CdBrF (space group Pnma, #62) by r2SCAN meta-GGA -> energy of formation -1.74 eV/atom
anti-Ruddlesden-Popper Sr4Sb2O (space group I4/mmm, #139) by HSE06 hybrid DFT -> theoretical band gap 1.54 eV
ThPt4Ge12 (space group Im-3) by PBEsol, at 300 K with vibrations -> volume at 300 K with vibrations by PBEsol 18.82 Å³ per atom
TeSe2 (space group C2, #5) by r²SCAN+D4 -> density 5.39 g/cm³
PrRuC2 (space group Amm2, #38) by r2SCAN meta-GGA -> density 7.44 g/cm³, energy above competing phases 68 meV/atom, states at Fermi level 0.41 per eV per atom
B33 ZrPt by r2SCAN meta-GGA -> net moment 0.00 μB/atom
Hg3TiMoO2F8 (space group P-1, #2) by r²SCAN with independent particles and HSE06's gap, where absorption reaches 1 per μm (remark: by direct transitions alone, 0.04 eV above the indirect gap) -> photon energy at which absorption reaches 1 per μm 3.24 eV
Mg2RhH6 (space group Fm-3m, #225) by PBEsol with the coupling to phonons -> Sommerfeld coefficient γ 10.47 mJ/(mol K²)
WAsSe (space group R-3m, #166) by r²SCAN, of the electrons alone, at long wavelengths -> refractive index 3.864, birefringence 1.512
Rb4(NO2)I3 (space group C2, #5) by r2SCAN meta-GGA -> net moment 0.00 μB/atom
Ca4MgRh3H12 (space group Im-3m, #229) by r2SCAN meta-GGA -> energy of formation -0.56 eV/atom
Na2CdSnO4 (space group P2/m, #10) by r2SCAN meta-GGA -> energy of formation -1.73 eV/atom
Na3LiWO5 (space group P-1, #2) by DD-r²SCANH with spin-orbit coupling -> theoretical band gap 6.55 eV
CsGaH4 (space group R3m, #160) by HSE06 hybrid DFT -> theoretical band gap 5.98 eV
BaYTe2 (space group P63/mmc), wavelength: 633, thickness: 200 by PBEsol, from the optical spectrum -> plasma energy of the free electrons 3.36 eV
CsBaBi (space group P4/nmm), element: Cs by PET-MAD, harmonic (on a structure that the potential relaxed and DFT didn't) -> lowest optical phonon at Γ (negative if imaginary) by a learned potential 27 cm⁻¹, highest phonon at Γ without the LO shift by a learned potential 99 cm⁻¹, lowest phonon among the waves that double the cell (negative if imaginary) by a learned potential 11 cm⁻¹, most imaginary phonon (negative, or 0 if there is none) by a learned potential 0 cm⁻¹, top of the phonon spectrum by a learned potential 118 cm⁻¹, mean phonon frequency by a learned potential 58 cm⁻¹
BaAlH4Br (space group R3m, #160) by r2SCAN meta-GGA -> energy of formation -0.70 eV/atom
CaIn7Sn (space group Cm) by r2SCAN meta-GGA -> transmittance of daylight through a film 10 nm thick 16 %, contrast of the reflectance between polarisations at 633 nm 3 points, mean ε2 of the transitions between bands from 800 to 2500 nm 90.2, mean absorption of a small sphere in water from 700 to 1350 nm 1.7 μm² per μm³, mean absorption of a small sphere in water from 400 to 700 nm 7.5 μm² per μm³
BaCuSi (space group P63/mmc) by r²SCAN+rVV10 -> density 5.12 g/cm³, energy above competing phases 75 meV/atom, cohesive energy 4.03 eV/atom, states at Fermi level 0.67 per eV per atom
B1 AgCl by PBE0 -> theoretical band gap 3.12 eV; vs measured: band gap = 3.25 eV
Cu6Sb (space group P4/mmm) by r2SCAN meta-GGA -> density 8.59 g/cm³, cohesive energy 3.61 eV/atom, states at Fermi level 0.321 per eV per atom; vs measured: Cu6Sb (horsfordite): density = 8.812 g/cm³
LiScS2 (space group I4_1/amd, #141) by r2SCAN meta-GGA (remark: without LO-TO splitting) -> top optical phonon 301 cm-1
CaTl2Bi (space group Fm-3m, #225), wavelength: 300, thickness: 10 by PBEsol, for the best-conducting or the mean polarisation (remark: above a zero of ε1 at 0.93 eV that is too damped to count) -> energy of the lowest plasmon for the best-conducting or the mean polarisation 10.55 eV
KCa4Ta3S12 (space group I-42d) by r²SCAN with independent particles and HSE06's gap, at 589 nm -> birefringence at 589 nm, if that lies below the direct gap 0.063, refractive index at 589 nm, if that lies below the direct gap 2.35
Ba2YBiO6 (space group R-3) by r2SCAN meta-GGA -> theoretical band gap 2.75 eV
K4Li3Be3(BF4)F12 (space group P-43n, #218) by r²SCAN+rVV10 -> energy above competing phases 28 meV/atom
TlBr (space group Cmcm) by r²SCAN+rVV10 -> volume 32.7 Å³/atom; vs measured: TlBr (Pm-3m): volume = 31.52 Å³/atom (diffraction)
SrAg2I4 (space group I422, #97) by r²SCAN+rVV10 (remark: without LO-TO splitting) -> top optical phonon 142 cm-1
Cs2S2O8 (space group C2/m, #12) by r²SCAN+rVV10 -> energy of formation -1.60 eV/atom
LuCCl (space group C2/m, #12) by r2SCAN meta-GGA -> energy of formation -1.43 eV/atom
LiSrSb (space group Pnma, #62) by r²SCAN+rVV10, averaged at 300 K -> mean hole mass 0.35 mₑ
TiAuCd6 (space group P4/nmm) by r²SCAN+rVV10, from the Fermi surface -> mean plasma frequency 6.21 eV